Simulation summary

According to OFR2, marcasite-type OsSb₂ has a volume of 21.4 Å³/atom. As measured, OsSb2 (Pnnm) has a volume of 21.24 Å³/atom (298 K, diffraction). According to Buckingham (force field), anatase TiO₂ (biaxially strained by -0.8% in the (001) plane) has a volume of 11.2 Å³/atom. In experiments on unstrained TiO2 (I41/amd), the volume is 12.01 Å³/atom (diffraction). According to MACE-MPA-0 (machine-learned potential), Sc2InS (R3m) has a volume of 21.1 Å³/atom. At the r2SCAN meta-GGA level, ScGa₂Al₃ (P4̄m2) shows a volume of 18.0 Å³/atom. According to DFT (PBEsol), MgLaCu₂Al (I4̄m2) has a volume of 19.3 Å³/atom. At the r2SCAN meta-GGA level, ordered KCd₀.₅Hg₀.₅Sb (P6̄m2) shows a volume of 34.6 Å³/atom. According to HSE06 hybrid DFT, Ga2S2Se (I41md) has a volume of 25.3 Å³/atom. At the PET-MAD-S 1.6 (machine-learned potential) level, Ca₂MgF₆ (I4/mmm) shows a volume of 12.2 Å³/atom. At the DFT (PBEsol) level, ordered Mg₀.₅Hg₀.₅S₀.₂₅Se₀.₇₅ (P3m1) (biaxially strained by -3% in the (101̄0) plane) shows a volume of 25.9 Å³/atom. At the OFR2 level, In₃AsSb₂ (P4̄m2) shows a volume of 32.2 Å³/atom. At the r2SCAN meta-GGA level, ordered In₀.₂₅Ga₀.₅Al₀.₂₅As (Pmm2) shows a volume of 24.1 Å³/atom. According to SCAN0, ordered AlP₀.₅Sb₀.₅ (P3m1) (biaxially strained by +2% in the (0001) plane) has a volume of 25.1 Å³/atom. According to r2SCAN meta-GGA, ScGe (Cmcm) (biaxially strained by -0.8% in the (001) plane) has a volume of 18.8 Å³/atom. At the HISS level, TaVSn₂ (I4mm) (P = 1 GPa) shows a volume of 20.3 Å³/atom. At the DFT (PBEsol) level, ordered Mg₀.₂₅Cd₀.₅Zn₀.₂₅Te (I4̄) shows a volume of 32.3 Å³/atom. At the r2SCAN+D3(BJ) level, InTe (R3̄m) shows a volume of 36.1 Å³/atom. Experimentally, InTe (Fm-3m) has a volume of 29.22 Å³/atom (diffraction). According to MACE-MPA-0 (machine-learned potential), ZnPbF₆ (R3̄) has a volume of 12.5 Å³/atom. According to DFT-LDA, Ti2MoNi (Fm-3m) has a volume of 13.6 Å³/atom. According to PET-OMat-S (machine-learned potential), InAl₂Sb₃ (Imm2) has a volume of 32.2 Å³/atom. At the r2SCAN meta-GGA level, AgZr2Al (P4/mmm) shows a volume of 19.4 Å³/atom. According to HSE06 hybrid DFT, ordered SrScIn₀.₇₅Ga₀.₂₅ (I4mm) has a volume of 31.7 Å³/atom. At the mBEEF level, ScCuIn (P6₃/mmc) shows a volume of 18.8 Å³/atom. According to r2SCAN+SOC, HfNb₂C₂ (Immm) has a volume of 13.9 Å³/atom. According to r2SCAN+D3(BJ), Sb₂OSSe (C2/m) has a volume of 22.8 Å³/atom.